Calculated properties

formula  space group  case  functional  remark  result  measured
CaMnO2  R-3m  on the lattice of EuMnO2  GGA-PBE  -  net magnetic moment μ 1.2 μB per atom  -
PbTiBa₂O₆  Fm3̄m, No. 225  -  GGA-PBE  -  enthalpy of formation -2.4 eV/atom  -
Zn₅Ti₃  P4/mmm, No. 123  -  GGA-PBEsol  doubtful  largest on-site spin moment 0.198 Bohr magnetons  -
Ti₄ZrHfN₆  P3m1, No. 156  -  PET-OMat-S (machine-learned potential)  -  elastic stiffness coefficient c44 167.1 GPa; Poisson's ratio ν_H in the Hill approximation 0.259; longitudinal sound velocity v_l (polycrystalline) 7.872 km/s; speed of sound (shear waves, polycrystal) 4.488 km/s; elastic Debye temperature θ_D 680.2 K  -
GeSnS₂Se₂  -  2D sheet, +1.2% uniaxial strain along a shortest lattice vector  GLLB-SC  -  calculated band-gap energy 1.0 eV  -
ScTaN2  P63/mmc  -  GGA-PBEsol  -  average volume per atom 11 Å³ per atom  -
Sc₂TeSe  P3m1, No. 156  -  LDA  -  mean density of states in a window of roughly ±0.4 eV centred on E_F 0.582 states/eV per atom  -
CrSi4NbN6  P-3m1  -  LAK  -  mean density of states in a window of roughly ±0.4 eV centred on E_F 0.221 states/eV per atom; electron spin polarization in an energy window around E_F -8.66 %; largest on-site spin moment 4.201 Bohr magnetons  -
chromite (FeCr₂O₄)  -  +2% uniaxial strain along [110]  PET-OMat-S (machine-learned potential)  -  elastic strain energy 2.503 meV/atom; uniaxial normal stress (compression negative) 3.061 GPa  -
SnSi₄C₅  I4̄m2, No. 119  +1.5% biaxial strain in the (100) plane  GGA-PBEsol  doubtful  harmonic mean of the directional hole effective masses 0.517 m_e  -
hexabromodisilane (SiBr₃)  C2/m, No. 12  +2.25% shear strain between [100] and [010]  rev-vdW-DF2  -  elastic strain energy 0.360 meV/atom; shearing stress 0.156 GPa  -
CuAu-ordered AlGaAs₂  -  +3% uniaxial strain along [100]  LDA  -  average volume per atom 22 Å³ per atom  -
Ni₃Pt₃Fe₂  P4̄m2, No. 115  -  GGA-PBE  -  mean density of states in a window of roughly ±0.2 eV centred on E_F 0.781 states/eV per atom; electron spin polarization in an energy window around E_F -56.94 %; largest on-site spin moment 3.146 Bohr magnetons  -
cubic ruthenium(VIII) oxide  -  +2.4% biaxial strain in the (111) plane, other dimensions held  rev-vdW-DF2  -  elastic strain energy 0.305 meV/atom; mean in-plane stress (negative in compression) 0.557 GPa  -
carbon (C)  Fd3̄m, No. 227  -  r2SCAN+rVV10  -  calculated minimum vertical band gap 5.846 eV  smallest direct gap 7.35 eV (diamond)
InTe  -  sheet, on the lattice of InSe  optB88-vdW  -  min. optical phonon freq. at Γ (imag. as negative) 31.52 cm⁻¹  -
fluorite-type LuH2  Fm-3m  -1% biaxial strain in the (001) plane  PET-OMat-S (machine-learned potential)  without LO-TO splitting  top zone-centre optical mode 1196 cm⁻¹  unstrained LuH2 (Fm-3m): highest zone-centre phonon 1200 cm⁻¹ (powder, Raman spectroscopy)
VMoS₄  P3̄m1, No. 164  +1% uniaxial strain along [1-100]  PBE+D3(BJ)  -  net magnetic moment μ 0.1 μB per atom  -
CoNiSi4  P4/mmm  +0.75% uniaxial strain along [001]  GGA-PBE  -  a-axis lattice constant 3.800 angstrom; length of lattice vector c 5.406 angstrom; ρ 4.892 g/cm3; ⟨d_NN⟩ 2.322 angstrom; shortest Ni–neighbor distance in the first coordination shell 2.346 angstrom; maximum first-shell bond length around nickel 2.346 angstrom  -
Ni₂IrFe  Fm3̄m, No. 225  -  MACE-MPA-0 (machine-learned potential)  -  min. optical phonon freq. at Γ (imag. as negative) 126.7 cm⁻¹  -
Zr₂Pb₃Se₇  I4/mmm, No. 139  -  GGA-PBEsol  -  average volume per atom 28 Å³ per atom  -
CoTi  Pm3̄m, No. 221  at 12 GPa  EAM (force field)  -  average volume per atom 13 Å³ per atom  -
L10 iron palladium  P4/mmm, No. 123  at 1.5 GPa  CHGNet 0.3.0 (machine-learned potential)  -  H − H(CsCl-type) -8.550 meV/atom  -
MoWSe₄  -  2D sheet, +1% biaxial strain in its plane  SCAN  -  harmonic mean of the directional hole effective masses 0.485 m_e  -
KPtS6I  P312  -1.5% biaxial strain in the (10-10) plane  GGA-PBE  doubtful: the gap is so narrow that the bands may be crossed or inverted  calculated minimum vertical band gap 0.168 eV  -
AlInB₂N₄  Pm, No. 6  +2% biaxial strain in the (010) plane  r²SCAN  -  a-axis lattice constant 5.085 angstrom; cell length b 2.740 angstrom; length of lattice vector c 6.241 angstrom; ρ 4.289 g/cm3; ⟨d_NN⟩ 1.630 angstrom; shortest B–neighbor distance in the first coordination shell 1.475 angstrom  -
MgCdSSe  P3m1, No. 156  -  MACE-MPA-0 (machine-learned potential)  -  elastic stiffness coefficient c44 13.81 GPa; Poisson's ratio ν_H in the Hill approximation 0.351; longitudinal sound velocity v_l (polycrystalline) 4.131 km/s; speed of sound (shear waves, polycrystal) 1.980 km/s; elastic Debye temperature θ_D 221.7 K  -
NbTa₂CN₂  Pm, No. 6  -  LDA  doubtful: it includes the strain energy of another functional's geometry  enthalpy of formation -1.1 eV/atom  -
MoOS  P4/nmm, No. 129  -  GGA-PBEsol  -  mean density of states in a window of roughly ±0.2 eV centred on E_F 0.546 states/eV per atom  -
NbVLi₂O₆  P4/m, No. 83  on the lattice of Li2TaNbO6  r²SCAN  -  ⟨d_NN⟩ 2.024 angstrom; mean distance between the vanadium site and the 6 closest atoms 1.914 angstrom  -
CrMoSi₂  P2₁, No. 4  -0.8% biaxial strain in the (001) plane  r²SCAN  doubtful  largest on-site spin moment 1.844 Bohr magnetons  -
AgKO  F4̄3m, No. 216  -  SevenNet-0 (machine-learned potential)  -  average volume per atom 19 Å³ per atom  AgKO (I-4m2): volume 22.20 Å³/atom (diffraction)